Calculated properties

Ta$_2$WCo$_9$(0001) surface (R$\bar{3}$m, rhombohedral), 18.4 Å film by EAM (force field) => surface formation energy 2.11 J m⁻²
Hf$_2$NbC$_3$ (Immm, orthorhombic) by GGA-PBE (remark: doubtful: it includes the strain energy of another functional's geometry) => E$_{form}$ -0.87 eV per atom
monoclinic hafnium dioxide(010) surface (P2$_1$/c, monoclinic), 5.2 Å film by GGA-PBE => valence band maximum below the vacuum level 3.84 eV
Cd$_2$HfSiO$_6$ (Cm, monoclinic) by GGA-PBE => mean atomic volume 11.4 A^3/atom
rhombohedral CrCl3 (R-3), sheet, 2 layers by LDA => theoretical band-gap energy 1.43 eV [measured: CrCl3 (2D monolayer of edge-sharing CrCl6 octahedra, R-3): band gap = 2.68 eV (monolayer, film, 4.3 K, scanning tunnelling spectroscopy)]
MgZnSi$_2$As$_4$ (I$\bar{4}$, tetragonal) by PBEsol+D3(BJ) => m$_h$* (harmonic average over directions) 0.174 m0
Nb3CN2 (Immm), (010) surface, 4.4 Å film by GGA-PBEsol => electron work function 3.29 eV
Ge$_2$SiN$_4$ (Pm, monoclinic), neutral germanium-site vacancy (site 4 of 4), 28-atom cell, from the pure elements by r2SCAN+D3(BJ) (remark: doubtful: it includes the strain energy of another functional's geometry) => formation energy 9.28 eV
CaFeCoP2 (I-4m2), (100) surface, 7.6 Å film by LDA (remark: doubtful) => electron work function 4.33 eV
LiSb (P4/mmm), Ga substituting for Li, 1 in 16 by SCAN => substitutional energy 1.63 eV
ScIn$_3$Te$_4$(100) surface (I$\bar{4}$2m, tetragonal), 4.1 Å film by LDA => surface formation energy 0.27 J m⁻²
molybdenum monophosphide(10$\bar{1}$0) surface (P6$_3$/mmc, hexagonal), 5.5 Å film by GGA-PBEsol => average DOS within approximately ±0.2 eV of the Fermi level 0.749 states/eV per atom
ordered Ga$_{0.5}$Al$_{0.5}$N(11$\bar{2}$0) surface (R$\bar{3}$m, rhombohedral), 7.3 Å film by rSCAN => valence band maximum below the vacuum level 4.83 eV
In$_3$GaAs$_2$Sb$_2$ (Fmm2, orthorhombic) by PET-MAD-S 1.6 (machine-learned potential) => E$_{form}$ -0.28 eV per atom
Pt$_3$CuAl$_4$ (R3, rhombohedral) by MS2 (remark: doubtful: the average over energy may be far from the value at the Fermi level itself, and can even change the other way) => average DOS within approximately ±0.4 eV of the Fermi level 0.209 states/eV per atom
TaNb$_2$VO$_8$ (P$\bar{1}$, triclinic) by GGA-PBEsol (remark: doubtful: it includes the strain energy of another functional's geometry) => E$_{form}$ -2.60 eV per atom